DFT results

With r²SCAN, we obtain for a (0 1 0)-oriented Pt<sub>5</sub>Al surface (space group Cmmm, no. 65) (17.5 Å thick film) a density of states within about 0.2 eV of the Fermi level of 0.718 states/eV per atom.
With HSE06, we obtain for ZnCdGaNO<sub>2</sub> (space group P2<sub>1</sub>, no. 4) a computed band gap of 1.91 eV.
With GGA-PBEsol, we obtain for SnS<sub>2</sub> (space group I4<sub>1</sub>/amd, no. 141) a lattice constant a of 7.326 Å and a lattice constant c of 10.35 Å.
Calculations on Cd<sub>Ag</sub> (13-fold site) in TiAg<sub>2</sub>Cu<sub>3</sub>Al<sub>4</sub> (space group Cm, no. 8) (substitution level 1/6) with HSE06 yield a substitution energy of 0.30 eV.
With GGA-PBEsol, we obtain for Cd substituting for Sb in a sheet of Bi4Sb2SeTe8 (1 in 4) (remark: doubtful: the cells may differ in a second way, such as a distortion that only some of them made, so their differences needn't come from the stated change) a mean distance from the doped site to its 6 nearest neighbours of 3.104 Å.
Calculations on a (1 0 0)-oriented ordered Sn<sub>0.25</sub>Si<sub>0.75</sub> surface (space group Pmmn, no. 59) (6.0 Å film with H-terminated surfaces) with HSE06 yield an electron affinity of 3.06 eV.
With r²SCAN, we obtain for Ge<sub>As</sub> (site 2 of 5) in Ga<sub>2</sub>Al<sub>4</sub>As<sub>5</sub>Sb (space group Cm, no. 8) (substitution level 1/15) a computed widest gap near the Fermi level of 1.153 eV and a computed gap between filled and empty levels of 0.000 eV.
Calculations on ordered Mg<sub>0.625</sub>Zn<sub>0.375</sub>O (space group F222, no. 22) with r²SCAN yield a lattice constant a of 5.975 Å, a lattice constant b of 8.469 Å and a lattice constant c of 11.96 Å.
Calculations on Se<sub>O</sub> (2-fold site) in CuSiO<sub>3</sub> (space group Pmma, no. 51) (substitution level 1/18) with DD-RSH-CAM (remark: not the ground state; doubtful) yield a computed widest gap near the Fermi level of 5.683 eV. In the lab, undoped CuSiO3 (dehydrated dioptase, R-3) shows a band gap of 3.52 eV (powder, 300 K, UV-VIS reflectance).
Calculations on WIrRhAl (space group I4/mmm, no. 139) with PBEsol+DMFT yield a largest lasting moment of a d shell in the paramagnet of 0.045 μB, a largest instantaneous moment of a d shell of 1.195 μB and a mass enhancement of the quasiparticles of 1.028.
With OFR2, we obtain for Kr<sub>i</sub><sup>0</sup> in PbRu<sub>2</sub>O<sub>6</sub> (space group P-31m, no. 162) (27-atom simulation cell, with respect to the elemental phases) (remark: doubtful: it includes the strain energy of another functional's geometry) a defect formation energy of 4.57 eV.
With MACE-MPA-0 (machine-learned potential), we obtain for a (1 0 0)-oriented CaO<sub>2</sub> surface (space group Pna2<sub>1</sub>, no. 33) (7.0 Å thick film) a surface energy of 1.29 J/m2.
Calculations on a (1 0 0)-oriented YScAg<sub>4</sub> surface (space group Cmmm, no. 65) (10.2 Å thick film) with HSE06 yield a work function of 3.77 eV.
Calculations on ordered HfS<sub>0.75</sub>Se<sub>1.25</sub> (space group P3m1, no. 156) with M05-2X yield a computed widest gap near the Fermi level of 3.515 eV and a computed gap between filled and empty levels of 3.515 eV.
Calculations on a (010) film of Ca3PdCu (about 8 Å thick (on the ordered crystal's own axes)) with HSE06 (remark: doubtful: this k-mesh is coarse for a metal) yield a work function of 2.94 eV.
Calculations on v<sub>Ge</sub><sup>0</sup> in PdAl<sub>6</sub>Ge<sub>2</sub> (space group P31m, no. 157) (27-atom simulation cell) with GGA-PBEsol yield a mean outward shift of the defect site's first shell of neighbours of -0.209 Å and a largest shift of a host atom of 0.327 Å.
With PET-MAD-S 1.6 (machine-learned potential), we obtain for Mg<sub>3</sub>AgIn<sub>12</sub> (space group P4/mmm, no. 123) an elastic constant C44 of 5.07 GPa and a Poisson's ratio (Hill average) of 0.431.
Calculations on a (11-20)-oriented TiRu<sub>3</sub>Al<sub>2</sub> surface (space group P-3m1, no. 164) (8.5 Å thick film) with r²SCAN yield a work function of 4.71 eV.
Calculations on a (0 0 1)-oriented Zr<sub>2</sub>Ti<sub>2</sub>C<sub>3</sub> surface (space group C2/m, no. 12) (15.8 Å thick film) with GGA-PBEsol yield a work function of 3.33 eV.
Calculations on a (1 0 1)-oriented MgLa<sub>2</sub>P<sub>2</sub> surface (space group P4/mbm, no. 127) (10.6 Å thick film) with optB86b-vdW yield a work function of 3.24 eV.
With GGA-PBEsol, we obtain for Pb<sub>Ag</sub> (site 1 of 3) in Sr<sub>2</sub>Ag<sub>4</sub>SnGe<sub>3</sub> (space group C222, no. 21) (substitution level 1/12) (remark: doubtful) a substitution energy of 0.26 eV.
Calculations on Hf substituting for Ti (next to 4 Co, 6 Ti and 4 W) in Ti4WCo3 (space group P4/mmm) (1 in 16) with HISS yield a density of states within about 0.4 eV of the Fermi level of 0.565 states/eV per atom.
Calculations on a (10-10)-oriented LuIrSn surface (space group P-62m, no. 189) (12.9 Å thick film) with optB88-vdW (remark: doubtful) yield a density of states within about 0.2 eV of the Fermi level of 0.625 states/eV per atom.
With HSE12s, we obtain for La<sub>i</sub><sup>0</sup> in LaNi<sub>3</sub>Cu<sub>2</sub> (space group P6/mmm, no. 191) (36-atom simulation cell) a density of states within about 0.4 eV of the Fermi level of 0.318 states/eV per atom.